Simulation summary

Ac2HgCd [Fm-3m] by DFT (r2SCAN) => ΔHf -0.45 eV/atom
Ta3Fe8Ga [P3m1] by DFT (r2SCAN) => ΔHf -0.07 eV/atom
La3AsO [Pm-3m] by r²SCAN+rVV10 => ΔHf -1.74 eV/atom
LaAl3Ge3 [R-3] by r²SCAN+rVV10 => ΔHf -0.37 eV/atom
SrNi2Ir3 [P6/mmm] by DFT (r2SCAN) => ΔHf -0.16 eV/atom
La2Zr2O7 [Fd-3m] by hybrid DFT (HSE06) => ΔHf -3.65 eV/atom; vs expt.: formation enthalpy = -4102 kJ/mol, or -3.865 eV/atom (powder, 298 K, high-temperature oxide melt drop solution calorimetry)
tetragonal CaTiO3 [I4/mcm] by hybrid DFT (HSE06) => ΔHf -3.26 eV/atom; vs expt.: CaTiO3 (Pnma): formation enthalpy = -397.4 kcal/mol
InIrO4 [P21/c] by r²SCAN+rVV10 => ΔHf -1.27 eV/atom
Y27GeB53 [P-6m2] by DFT (r2SCAN) => ΔHf -0.62 eV/atom
TlO(OH) [Pmn21] by DFT (r2SCAN) => ΔHf -0.87 eV/atom
CsZr2I9 [P2/c] by r²SCAN+rVV10 => ΔHf -1.21 eV/atom
Pb15Zr16WO48 [P1] by DFT (r2SCAN) => ΔHf -2.66 eV/atom
Ag7CuCd4Si4S16 [P1], treated as non-magnetic by r²SCANh => ΔHf -0.62 eV/atom
LaMg3Sb3 [R-3] by r²SCAN+rVV10 => ΔHf -0.79 eV/atom
ScTaGe [P4/nmm], treated as non-magnetic by DFT (r2SCAN) => ΔHf -0.66 eV/atom
Ag3BO3 [R-3c] by DFT (r2SCAN) => ΔHf -1.03 eV/atom
La4Bi2O [I4/mmm] by r²SCAN+rVV10 => ΔHf -1.61 eV/atom
Ni4SnGe3 [P21/m] by DFT (r2SCAN) => ΔHf -0.21 eV/atom
FeSi-type ZrSb by DFT (r2SCAN) => ΔHf -0.81 eV/atom
stannite Cu2MnGeTe4 by r²SCAN+rVV10 => ΔHf -0.20 eV/atom
Rh3TlPbSe2 [R-3m] by r²SCAN+rVV10 => ΔHf -0.38 eV/atom
Cd2SiS4 [I-4] by hybrid DFT (HSE06) => ΔHf -0.74 eV/atom
hexagonal NiSe by r²SCAN+rVV10 => ΔHf -0.36 eV/atom; vs expt.: NiSe (phase not stated): formation enthalpy = -14.1 kcal/mol (298 K)
GaSiTe [R-3m] by DFT (r2SCAN) => ΔHf -0.27 eV/atom